DFT results

monoclinic Al3Ga5N4P4 [Pm], S replacing P (S_P) (site 2 of 4), 1 of 8 replaced by SCAN+rVV10 => calculated electronic gap between occupied and empty levels 0.000 eV
orthorhombic Cu2SiS3 [Fdd2] by HSE12 => calculated largest gap near EF 2.636 eV, calculated electronic gap between occupied and empty levels 2.636 eV; vs lab value: Cu2SiS3 (Cc): band gap = 2.56 eV (powder)
Pt5SnP [P4/mmm], neutral Sn vacancy, 28-atom cell, from the pure elements by PET-MAD-S 1.6 (machine-learned potential) => E_form 2.03 eV
Fr5Br2I3 [C2/m] by PET-MAD-S 1.6 (machine-learned potential) => mean atomic volume 56.7 Å³/atom
tetragonal PtIrW2 [P4/mmm], (110) slab, 3.9-Å-thick slab by r2SCAN meta-GGA (remark: doubtful) => electronic DOS in a window of about ±0.2 eV centered on the Fermi energy 0.585 states/eV per atom
triclinic Zn4Mg2S5Se [P1] by DFT (PBEsol) => hole effective mass (harmonic mean over directions) 0.467 m_e, alloy formation enthalpy from the R3 parent compounds Zn6S5Se and Mg6S5Se 5.508 meV/atom
SrAs [Immm], (100) surface, 13.7 Å film by HISS => calculated lowest direct band-gap energy E_dir 1.060 eV
trigonal Al6Pt2Ti3Ta [P3m1] by r2SCAN meta-GGA => net magnetization 0.21 μB per atom
BaCo2P2O8 [R-3], neutral P-on-Co antisite, 52-atom cell by HSE06 hybrid DFT (remark: doubtful: the cells may differ in a second way, such as a distortion that only some of them made, so their differences needn't come from the stated change) => calculated largest gap near EF 2.008 eV
monoclinic Al4GaInSb6 [Pm], neutral Ga monovacancy (V_Ga), calculated in a cell of 48 atoms by DFT-LDA (remark: doubtful) => net spin magnetisation per cell 0.000 μB, maximum atom-resolved spin moment 0.000 μB
monoclinic InSc2Y3N6 [C2/m], (100) slab, 10.0-Å-thick slab by TM (remark: doubtful: it includes the strain energy of another functional's geometry) => surface formation energy 2.59 J/m^2
monoclinic Ag3I2ClBr6 [C2/m] by TASK => hole effective mass (harmonic mean over directions) 1.159 m_e